Computed values

compound	space group	system	functional	remark	result	experimental value
FeCo4Ni	P3m1	(11-20) surface, 4.9 Å film	MEAM (force field)	-	γ_surf 2.10 J/m^2	-
intermetallic Fe5Al3	Im-3m, no. 229	substitutional Pb impurity at the Al site (Pb_Al), sublattice concentration 1/12	r2SCAN meta-GGA	doubtful: the cells may differ in a second way, such as a distortion that only some of them made, so their differences needn't come from the stated change	near-Fermi-level density of states (DOS, window half-width ≈ 0.4 eV) 0.658 states/eV per atom; spin polarisation in the vicinity of the Fermi level -46.42 %; total spin moment per cell 48.46 Bohr magnetons; max. atomic spin moment m_s 2.779 Bohr magnetons	-
intermetallic Zr4IrGa (100) surface	I422, no. 97	9.9 Å slab	HSE06 hybrid DFT	doubtful: it includes the strain energy of another functional's geometry	γ_surf 2.03 J/m^2	-
barium gold germanide Ba2Au6Ge3	P-62m, no. 189	(10-10) facet, 20.5 Å slab	DFT (PBEsol)	-	E_vac − E_F 3.25 eV	-
iron aluminum boride Fe3Al2B2	Cmmm, no. 65	(100) facet, 5.8 Å slab	r2SCAN meta-GGA	-	net spin moment 0.81 μ_B/atom	-
intermetallic TiTa5NiPt	Pmm2, no. 25	-	r2SCAN meta-GGA	-	average distance d_avg from Ni to the 12 nearest atoms 2.843 Å	-
LaSe2	P21/c	-	r²SCAN+D4	-	calculated maximum gap around the Fermi energy 0.502 eV; calculated occupied-unoccupied gap 0.502 eV	LaSe2 (P21/c): band gap 1.06 eV (film, optical transmission)
intermetallic Sr2Ir3Rh	R-3m, no. 166	-	DFT (PBEsol)	-	V/N 18.5 Å3/atom	-
PtAg3	Pm-3m	Sb substituting for Ag, 1 in 24	DFT (PBEsol)	-	near-Fermi-level density of states (DOS, window half-width ≈ 0.4 eV) 0.277 states/eV per atom	-
intermetallic SrCa2Zn2	Cmmm, no. 65	-	SCAN+rVV10	doubtful: it includes the strain energy of another functional's geometry	formation energy per atom -0.21 eV/atom	-
intermetallic Ca2AgIn	Pmma, no. 51	-	r2SCAN meta-GGA	doubtful: it includes the strain energy of another functional's geometry	formation energy per atom -0.42 eV/atom	-
CdCl6KSb (11-20) surface	P312, no. 149	3.4 Å slab	HSE06 hybrid DFT	-	γ_surf 0.17 J/m^2	-
magnesium platinum silicide MgPt2Si2	C2/m, no. 12	(010) facet, 13.7 Å slab	r²SCAN+SOC	-	E_vac − E_F 4.40 eV	-
sodium lithium chromium oxide NaLi2CrO4	I-42m, no. 121	-	WC	doubtful: it includes the strain energy of another functional's geometry	formation energy per atom -2.06 eV/atom	-
manganese tungsten oxide Mn3WO6	R-3, no. 148	-	r²SCAN+rVV10	not the ground state	max. atomic spin moment m_s 4.297 Bohr magnetons	Mn3WO6 (Ni3TeO6-type, R3): ordered moment 4.4 μB (for Mn, 5 K, neutron powder diffraction)
As4S3Sc8	C2/m, no. 12	substitutional W impurity at the Sc site (W_Sc) (next to 2 As and 3 S), sublattice concentration 1/16	r2SCAN meta-GGA	-	substitutional energy 4.90 eV	-